Simulation summary

Formula	Symmetry	Case	Method	Remark	Result	expt.
orthorhombic ordered Hg0.8Cd0.2Se0.4Te0.6	Imm2, #44	(010) in-plane biaxial strain of +0.5%	r2SCAN meta-GGA	-	volume per atom 33.1 Å^3/atom	-
trigonal HfSeTe	P3m1, #156	-	v2-sregTM	-	electronic DOS in a window of about ±0.2 eV centered on the Fermi energy 0.124 states/eV per atom	-
WC-type molybdenum phosphide	-	(0001) in-plane biaxial strain of +1.5%	r2SCAN meta-GGA	-	ab-plane ρ × λ 12.99 10⁻¹⁶ Ω m²; ρ × λ parallel to the c axis 9.330 10⁻¹⁶ Ω m²; strain-induced change in total energy 7.934 meV per atom; average in-plane stress (σxx + σyy)/2 (tensile > 0) 5.683 GPa	-
tetragonal cesium aluminate	I4_1/amd, #141	-	DFT-LDA	-	volume per atom 16.2 Å^3/atom	CsAlO2 (Fd-3m): volume 16.60 Å³/atom (diffraction)
ZnSiN2	I-42d	+2% biaxial strain in the (110) plane, other dimensions held	HISS	without LO-TO splitting	highest phonon wavenumber at q = 0 (without LO–TO splitting) 897 1/cm	-
B19 TiPt	Pmma	-	HISS	-	theoretical bandgap 0.00 eV	-
tetragonal Al2BP2As	I-4m2, #119	-	PET-OMat-S (machine-learned potential)	-	incompressibility 93 GPa	-
tetragonal Ta-Al-Cu compound TaAl2Cu	P4/mmm, #123	-	r2SCAN meta-GGA	-	volumetric mass density 8.445 g/cm³; ⟨dNN⟩ 2.730 Å; length of lattice vector a 3.939 Å; cell length c 3.782 Å; ⟨d⟩ from the Al site to its 12 NNs 2.749 Å	-
monoclinic H4CrO2Br2	C2/m, #12	-	DFT (PBEsol)	doubtful	hole eff. mass (directional harmonic avg.) 3.034 m_e	-
Ba2IrCu	R3m	at 1 GPa	SOGGA11	-	electronic DOS in a window of about ±0.2 eV centered on the Fermi energy 0.628 states/eV per atom; average vF 2.389 10⁵ m/s	-
tetragonal Ti-Ni-Pd compound Ti2NiPd	P4mm, #99	-	r2SCAN meta-GGA	-	frequency of the lowest Γ-point optical mode (negative values denote imaginary frequencies) 132.3 1/cm	-
orthorhombic ordered K0.5Na0.5CuBr2	I222, #23	-	DFT (PBEsol)	-	incompressibility 12 GPa	-